the Y-Ru-Au compound Y$_3$Ru$_2$Au (P4/mmm) was studied in hybrid DFT (HSE06), where its calculated E$_{gap}$ equals 0.00 eV.
Within hybrid DFT (HSE06), the Ag-Cu-Al compound Ag$_3$CuAl$_4$ (P4/mmm) is found to have a calculated E$_{gap}$ of 0.00 eV.
Within HSE06+D3(BJ), WSTe (P$\bar{3}$m1) ((0001) biaxial strain, ε$_∥$ = +2.4%, ε$_⊥$ = 0) is found to have a calculated E$_{gap}$ of 0.63 eV.
MgTi$_2$CSn (P4/mmm) was studied in BEEF-vdW, where its calculated E$_{gap}$ equals 0.00 eV.
Cd5Hg3S8 (P3m1) was studied in DFT (r2SCAN), where its calculated E$_{gap}$ equals 0.66 eV.
Within hybrid DFT (HSE06), silver zinc gallium selenide (AgZn$_2$GaSe$_4$) (I$\bar{4}$2m) (under uniaxial strain of +1.2% in the [110] direction) is found to have a calculated E$_{gap}$ of 1.75 eV.
Within HSE12s, aluminum gallium telluride (AlGaTe$_3$) (Cc) is found to have a calculated E$_{gap}$ of 1.20 eV.
In$_3$SbSe$_2$ (I4/mmm) (under uniaxial strain of +1.6% in the [110] direction) was studied in hybrid DFT (HSE06), where its calculated E$_{gap}$ equals 0.00 eV.
CsKH$_2$I$_4$ (I422) (P = 1 GPa) was studied in hybrid DFT (HSE06), where its calculated E$_{gap}$ equals 4.67 eV.
iron tungsten fluoride (FeWF$_6$) (Fm$\bar{3}$m) was studied in DFT (r2SCAN) (remark: doubtful: the run may have ended in a false, metastable or unconverged electronic or spin state), where its calculated E$_{gap}$ equals 0.15 eV.
Within BLYP, Ru2CoAl4 (R-3m) is found to have a calculated E$_{gap}$ of 0.00 eV.
Within PBEsol+DMFT, D019 Fe$_3$Ga (under uniaxial strain of +1.6% in the [0001] direction) is found to have a calculated E$_{gap}$ of 0.00 eV.
Within DD-r²SCANH, ordered AlTe₀.₂₅Se₀.₂₅S₀.₅ (R3m) is found to have a calculated E$_{gap}$ of 1.63 eV.
Within DD-RSH-CAM, smithsonite (zinc(II) carbonate) (R$\bar{3}$c) (P = 4.5 GPa) is found to have a calculated E$_{gap}$ of 8.47 eV.
Within hybrid DFT (HSE06), In4GaAs5 (Imm2) is found to have a calculated E$_{gap}$ of 0.50 eV. When Ga0.2In0.8As (alloy, F-43m) is measured, the band gap is 0.51 eV (film, 300 K, direct; epitaxial single crystal on (100) GaAs, n = 1e17-1e18 cm-3, electroreflectance).
Within AM05, Cu$_2$HgSiSeTe$_3$ (Cm) (under uniaxial strain of -3.6% in the [100] direction) (remark: doubtful: the gap is so narrow that the bands may be crossed or inverted) is found to have a calculated E$_{gap}$ of 0.10 eV.
the Au-Ag-Bi compound AuAgBi$_4$ (P4/mmm) was studied in optB86b-vdW, where its calculated E$_{gap}$ equals 0.00 eV.
zirconium palladium silicide (ZrPdSi) (P$\bar{6}$2m) was studied in DFT-PBEsol, where its calculated E$_{gap}$ equals 0.00 eV.
CmPd$_2$ (Fd$\bar{3}$m) was studied in DFT (r2SCAN) (remark: not the ground state), where its calculated E$_{gap}$ equals 0.00 eV.
Within hybrid DFT (HSE06), tantalum hafnium indium carbide (TaHfInC) (P$\bar{3}$m1) (lattice parameters set to TaNbInC values) is found to have a calculated E$_{gap}$ of 0.00 eV.
barium palladium oxide (BaPdO$_3$) (R$\bar{3}$) (lattice parameters set to CaPdO$_3$ values) was studied in mTASK, where its calculated E$_{gap}$ equals 1.16 eV.
sodium lanthanum telluride (NaLaTe$_2$) (P$\bar{3}$m1) was studied in MS2, where its calculated E$_{gap}$ equals 1.64 eV.
Rb2NaBeF6 (Fm-3m) was studied in hybrid DFT (HSE06), where its calculated E$_{gap}$ equals 0.00 eV.
anatase titanium(IV) oxide was studied in GW (G₀W₀@HSE06), where its calculated E$_{gap}$ equals 4.03 eV. In the lab, TiO2 (I41/amd) shows a band gap of 3.4 eV.
Within hybrid DFT (HSE06), Ca3HfZr2Bi6 (C2/m) is found to have a calculated E$_{gap}$ of 0.00 eV.
AlB$_3$P$_2$As$_2$ (Cmm2) was studied in r²SCAN-L, where its calculated E$_{gap}$ equals 0.82 eV.
ordered Ge$_{0.125}$Si$_{0.875}$ (P$\bar{4}$m2) ((001) in-plane biaxial strain of +1.5%) was studied in DFT-PBEsol, where its calculated E$_{gap}$ equals 0.16 eV.
Al2SSe2 (Imm2) was studied in r²SCANh, where its calculated E$_{gap}$ equals 3.27 eV.
Within DFT-PBEsol, strontium iron germanide (SrFeGe) (P4/nmm) (remark: not the ground state) is found to have a calculated E$_{gap}$ of 0.00 eV.
Within DFT-PBEsol, Zr3Ir6FeCo2 (C2/m) (remark: not the ground state) is found to have a calculated E$_{gap}$ of 0.00 eV.
Within r²SCANh, SrTe (P63/mmc) is found to have a calculated E$_{gap}$ of 2.78 eV. In experiments on SrTe (Fm-3m), the smallest direct gap is 3.6 eV (optical spectroscopy).
Within hybrid DFT (HSE06), B1 titanium(IV) carbide is found to have a calculated E$_{gap}$ of 0.00 eV.